Within r2SCAN+rVV10, VSb$_{3}$S$_{6}$ (No. 11) is found to have a computed direct band gap of 0.47 eV.

Y$_{2}$ScH$_{6}$ (No. 139) was studied in r²SCAN, where its cell volume per atom equals 10.8 Å³ per atom.

copper(II) niobate (CuNb$_{2}$O$_{6}$) (No. 141) was studied in r²SCAN, where its cell volume per atom equals 12.7 Å³ per atom. Experimentally, CuNb2O6 (Pbcn) has a volume of 11.26 Å³/atom (diffraction).

Ba$_{5}$SrAuScHf$_{2}$Ti$_{2}$O$_{18}$ (No. 44) was studied in r²SCAN, where its formation enthalpy equals -3.12 eV/atom.

Within r²SCAN, NaZnAs (No. 62) is found to have a magnetic moment per atom of 0.00 μB per atom.

HfGe$_{4}$Bi$_{5}$ (No. 28) (ISPIN = 1) was studied in r2SCAN+rVV10, where its density equals 8.92 g/cm³, its cohesive energy E$_{c}$ equals 3.63 eV/atom and its Fermi-level density of states equals 0.203 per eV per atom.

BaFe$_{2}$GeSe$_{6}$ (No. 145) was studied in r²SCAN, where its formation enthalpy equals -0.79 eV/atom.

Os2TaAl (P-3m1) was studied in r²SCAN, where its magnetic moment per atom equals 0.00 μB per atom.

Bi$_{2}$Co$_{2}$Ga$_{2}$O$_{9}$ (No. 55) (ISPIN = 1) was studied in r2SCAN+U+rVV10, where its formation enthalpy equals -1.59 eV/atom.

Within r²SCAN, KMnO4 (Pnma) is found to have a magnetic moment per atom of 0.00 μB per atom.

Within r2SCANh, GaRuO$_{4}$ (No. 109) is found to have a maximum local magnetic moment of 1.50 μB, a magnetic polarization J of 0.00 T and an E(lowest non-FM order) − E(FM) of -105 meV per magnetic atom.

Within r²SCAN, NiPdO$_{3}$(130) surface (No. 65) (remark: perhaps lowered by a distortion) is found to have a surface energy γ of 1.49 J m-2.

marcasite lithium superoxide(101) surface was studied in r²SCAN, where its VBM depth below vacuum equals 4.56 eV.

Within r2SCAN+rVV10, MnRh$_{2}$O$_{5}$H (No. 187) is found to have a net moment per magnetic atom from an unconstrained noncollinear calculation of 0.00 μB.

LiBe4N3 (Cmcm) was studied in r²SCAN, where its computed VBM–CBM gap equals 4.15 eV.

Within r²SCAN, Mn$_{5}$FeCo$_{4}$ (No. 123) is found to have an incompressibility of 170 GPa.

Yb3MnAsF5 (P63mc) was studied in r2SCAN+U, where its density equals 7.57 g/cm³ and its Fermi-level density of states equals 0.272 per eV per atom.

Within r²SCAN, CsK$_{2}$LiGe$_{2}$Si$_{2}$ (No. 62) is found to have a formation enthalpy of -0.26 eV/atom.

The (110) surface of NbV5Au2 (P-4m2) was studied in r²SCAN, where its electron work function equals 4.26 eV.

Within r2SCAN+rVV10, MnPt2AsF3 (Imma) is found to have a cell volume per atom of 15.3 Å³ per atom.

MnFeF$_{5}$ (No. 15) was studied in r2SCAN+U, where its modulus of elasticity in shear equals 31 GPa and its Young's modulus E equals 84 GPa.

Within r²SCAN, TiMn$_{7}$Ni$_{8}$As$_{8}$ (No. 216) is found to have a magnetic moment per atom of 1.21 μB per atom.

Sc$_{2}$Te$_{2}$Se (No. 151) was studied in r2SCAN+rVV10, where its cell volume per atom equals 27.6 Å³ per atom.

Within r2SCAN+rVV10, Si$_{3}$As$_{2}$Se$_{3}$ (No. 2) is found to have a density of 3.89 g/cm³ and a cohesive energy E$_{c}$ of 3.83 eV/atom.

Within r²SCAN, La$_{3}$Y$_{2}$Si$_{5}$ (No. 12) (remark: the magnetic order is undecided) is found to have a magnetic moment per atom of 0.06 μB per atom.

Mn$_{3}$Pd (No. 166) was studied in r²SCAN, where its density equals 7.68 g/cm³, its decomposition energy (negative if stable) equals 31 meV per atom, its cohesive energy E$_{c}$ equals 3.70 eV/atom and its Fermi-level density of states equals 0.49 per eV per atom.

Within r2SCAN+rVV10, Sc$_{2}$GeS$_{5}$ (No. 65) is found to have a formation enthalpy of -1.51 eV/atom.

Sc2Ag3Ge3 (Amm2) was studied in r²SCAN, where its decomposition energy (negative if stable) equals 35 meV per atom and its Fermi-level density of states equals 0.37 per eV per atom.

Sr$_{2}$Sc$_{2}$O$_{5}$ (No. 57) was studied in r²SCAN, where its magnetic moment per atom equals 0.00 μB per atom.

Within diffusion Monte Carlo on cohesion (with LDA's fixed nodes, against r2SCAN), Be7SiB2C2 (Fd-3m) is found to have a diffusion Monte Carlo correction to the cohesive energy of -0.37 eV/atom.

Within r²SCAN, Li$_{5}$NiN$_{2}$ (No. 191) is found to have a magnetic moment per atom of 0.12 μB per atom.

Within r2SCAN+U, trinickel tellurate (Ni$_{3}$TeO$_{6}$) (No. 58) is found to have a maximum local magnetic moment of 1.71 μB, a magnetic polarization J of 0.00 T and an E(lowest non-FM order) − E(FM) of -28.3 meV per magnetic atom. Measurements on Ni3TeO6 (R3) find an ordered moment of 2.03 μB (for Ni, neutron powder diffraction).